Calculated properties

We ran hybrid DFT (HSE06) on SrZn2 (space group P6/mmm) and found that its density of states within about 0.2 eV of the Fermi level is 0.613 states/eV per atom and its mean Fermi velocity is 6.703 10⁵ m/s.
When LiCoO2 (space group No. 59) is calculated with DFT (LDA), the density of states within about 0.4 eV of the Fermi level is 0.588 states/eV per atom.
We ran DFT-PBEsol on AgNi2AlO4 (space group No. 121) (-1.2% biaxial strain parallel to (110)) and found that its magnetic moment is 0.5 μB per atom.
When Sr4CdS5 (space group I4/mmm) is calculated with GW (G0W0 from PBEsol), the calculated band gap is 2.4 eV.
We ran WC on CaPtPb2O6 (space group Cmmm) (remark: doubtful: the average over energy may be far from the value at the Fermi level itself, and can even change the other way) and found that its density of states within about 0.2 eV of the Fermi level is 0.281 states/eV per atom.
We ran PBEsol+DMFT on MnRu2Sb (space group R-3m) and found that its calculated band gap is 0.0 eV.
We ran TASK on CdMg5S4Te2 (space group No. 156) and found that its calculated smallest direct gap is 2.621 eV.
We ran PET-OMat-S+D3(BJ) (machine-learned potential) on Rb4Na2AsP (space group No. 187) (lattice fixed to that of K4Na2AsP) (remark: without LO-TO splitting) and found that its highest zone-center phonon is 187 cm⁻¹.
We ran hybrid DFT (HSE06) on A-type Y2O3 ((0001) in-plane biaxial strain of +2.4%, no out-of-plane cell relaxation) and found that its calculated band gap is 5.6 eV. In the lab, unstrained Y2O3 (Ia-3) shows a band gap of 5.8 eV.
When Au2SiS3 (space group No. 9) is calculated with evGW0@r²SCAN, the calculated band gap is 2.8 eV.
We ran hybrid DFT (HSE06) on Ta2ZrSi6 (space group No. 21) (remark: doubtful: it includes the strain energy of another functional's geometry) and found that its formation energy is -0.6 eV per atom.
We ran DFT-PBEsol on CdZnSSe (space group No. 25) (remark: doubtful) and found that its static dielectric constant is 10.
When V4Fe3Co3Al2 (space group No. 139) is calculated with DFT-PBEsol, the density is 7.283 g/cm³, the mean distance to the nearest neighbour is 2.425 Å, the lattice constant a is 3.999 Å, the lattice constant c is 17.17 Å, the mean distance from Fe to its 14 nearest neighbours is 2.623 Å and the mean distance from Co to its 14 nearest neighbours is 2.622 Å.
We ran mBEEF on SrCaAg2Cu2Si4 (space group C222) and found that its density of states within about 0.2 eV of the Fermi level is 0.286 states/eV per atom.
When CaScTiPt2 (space group No. 119) is calculated with DFT (r2SCAN), the resistivity from phonons at 300 K (in the basal plane) is 47.99 μΩ cm, the resistivity from phonons at 300 K (along c) is 47.40 μΩ cm, the electron-phonon coupling constant λ is 0.362 and the electrons' mean free path at 300 K is 4.058 nm.
When Ga2PSb (space group No. 156) (uniaxial strain ε = +0.5% along [1-100]) is calculated with DFT (r2SCAN), the lattice constant a is 4.096 Å, the lattice constant c is 6.758 Å, the density is 4.958 g/cm³, the mean distance to the nearest neighbour is 2.444 Å, the shortest distance from P to its first shell of neighbours is 2.370 Å and the longest distance from P to its first shell of neighbours is 2.471 Å.
We ran DFT (r2SCAN) on Zr3Ga (space group No. 223) (lattice fixed to that of Ti3Ga) and found that its mean distance to the nearest neighbour is 2.602 Å and its mean distance from the Zr site to its 14 nearest neighbours is 2.938 Å.
When Hf2Ta2CN3 (space group P3m1) is calculated with SG4, the volume is 11 Å³ per atom.
We ran DFT (LDA) on AgPt7Ge2 (space group No. 8) (remark: doubtful) and found that its density of states within about 0.2 eV of the Fermi level is 0.507 states/eV per atom.
When M-type LuTaO4 is calculated with DFT-PBEsol, the volume is 12 Å³ per atom. Experiment gives LuTaO4 (P2/c) a volume of 11.92 Å³/atom (diffraction).
We ran DFT (r2SCAN) on hcp Ag (space group P63/mmc) (+1% biaxial strain in the (11-20) plane) and found that its lowest optical phonon at the zone centre (negative if imaginary) is 58.66 cm⁻¹.
When GaAlB2N4 (space group No. 160) (P = 3 GPa) is calculated with PET-OMAD-S (machine-learned potential), the mean lattice thermal conductivity at 300 K is 43.91 W/(m K), the lattice thermal conductivity across the c axis at 300 K is 54.72 W/(m K) and the mean lattice thermal conductivity at 300 K with a single isotope of each element is 46.04 W/(m K).
When Ta2Ru2PtCo3 (space group No. 12) is calculated with DFT (LDA), the formation energy is -0.3 eV per atom.
We ran MACE-MPA-0+D3(BJ) (machine-learned potential) on LaAgTe2 (space group No. 19) and found that its volume is 31 Å³ per atom.